According to r²SCAN, W15Ru48Ir (space group Fmm2, No. 42) has an E_form of -0.06 eV per atom.
According to r²SCAN+U, SrV4O9 (space group P4/n, No. 85) has a calculated E_g^dir of 2.34 eV and a calculated E_gap with SO coupling of 2.34 eV.
At the revTPSS level, A15 Mo3Ir shows a volume per atom of 15.1 Å^3/atom.
According to r²SCAN, cubic MoC (space group Fm-3m, No. 225) has an E_form of 0.16 eV per atom. Measurements on MoC (phase not stated) find a formation enthalpy of -8.368 kJ/mol (298 K).
According to r²SCAN, full-Heusler Ru2MnGe has a maximum local moment m_max of 3.38 Bohr magnetons, a net magnetization of 0.00 T, an absolute spin polarisation at the Fermi level of 0.00 % and a lowest energy among non-FM spin configurations, referenced to FM of -77 meV per magnetic atom. As measured, Ru2MnGe (Fm-3m) has an ordered moment of 3.8 μB (for Mn, neutron diffraction).
According to r²SCAN+rVV10, Li3Ag3Sn (space group P6_3/m, No. 176) has a mass density of 6.49 g cm⁻³, a decomposition energy (negative if stable) of 27 meV per atom, a cohesive energy of 2.78 eV per atom and a total density of states (TDOS) at E_F of 0.28 per eV per atom.
At the r²SCAN level, Ca2AuGa5 (space group Amm2) shows a mass density of 6.25 g cm⁻³, a decomposition energy (negative if stable) of 12 meV per atom, a cohesive energy of 3.29 eV per atom and a total density of states (TDOS) at E_F of 0.31 per eV per atom.
At the a hydrogen-like model (on r²SCAN's band mass) level, a substitutional Ca impurity at the Ga site in GaAlSb2 (space group R3m, No. 160) (remark: a hydrogen-like estimate) shows an acceptor ionization energy of 0.03 eV and a distance of the deepest charge transition level from the closer band edge of 0.03 eV.
According to r²SCAN+U+rVV10, the (331) face of spinel MgCr2O4 has a specific surface energy of 2.50 J/m^2.
According to r²SCAN+rVV10, the (310) surface of BiSc3Te2 (space group Cmcm) has an electron work function of 4.06 eV.
At the a fit to the RPA's screening (on r²SCAN's bands) level, HgGa4Sb4Te (space group R3m, No. 160) shows an inverse screening radius of 1.14 Å⁻¹.
At the HSE06+MBD-FI (on r²SCAN+rVV10's structures) level, 3R-NbSe2 (space group R3m, No. 160) (scheme: MBD-FI, parts: layers) shows an exfoliation energy E_exf from HSE06 with the MBD-FI dispersion correction of 21.3 meV Å⁻².
According to r²SCAN, the (010) face of Nb2B3 (space group Cmcm, No. 63) has a specific surface energy of 3.08 J/m^2.
At the LDA level, Ag3Sn (space group Pmmn, No. 59) shows a K_0 of 115 GPa.
According to r²SCAN+rVV10, Tl2S3 (space group R-3m) has an interlayer sliding barrier of 4.47 meV Å⁻².
At the r²SCAN+U level, Ti2VO4 (space group Fdd2, No. 43) shows a shear modulus G of 86 GPa and a modulus of elasticity in tension of 221 GPa.
At the the study of adsorption in HSE06 (starting from r²SCAN's structures) level, the (100) surface of Cu2ZnSiTe2S2 (space group C2) (remark: at this coverage) shows an energy of hydrogen adsorption with the Heyd–Scuseria–Ernzerhof (HSE06) functional of 0.88 eV.
According to r²SCAN, KLaO2 (space group R-3m, No. 166) has a hydrogenic donor binding energy of 80.76 meV, an a_B* of a hydrogen-like donor of 5.5 angstrom and a static relative permittivity ε_r screening a point charge of 17.0.
According to r²SCAN, Y2CuSi3 (space group Fmmm, No. 69) has a calculated band gap of 0.00 eV.
According to r²SCAN, the (118) face of Zr5Au3 (space group P4/mmm, No. 123) has an electron work function of 3.50 eV.
At the r²SCAN+U level, Ge2V2O7 (space group C2/c, No. 15) shows a mass density of 4.26 g cm⁻³ and a decomposition energy (negative if stable) of 58 meV per atom.
At the the study of a defect in DD-RSH-CAM (with r²SCAN+rVV10's lattice and size correction) level, Te vacancy in Cd2Zn2Te3Se (space group C2) shows a depth of the deepest anion vacancy level from the nearest band edge (DD-RSH-CAM) of 1.07 eV and an E_C − E_D (DD-RSH-CAM) of 1.13 eV.
According to r²SCAN, Mn6GaSnC2 (space group P4/mmm, No. 123) (remark: 69% if the elements aren't told apart) has a fractional area of the dominant set of symmetry-equivalent faces on the Wulff polyhedron of 45 %.
At the DD-r²SCANH with spin-orbit coupling level, Y3AlO6 (space group Cmc2_1, No. 36) shows a calculated band gap of 7.38 eV.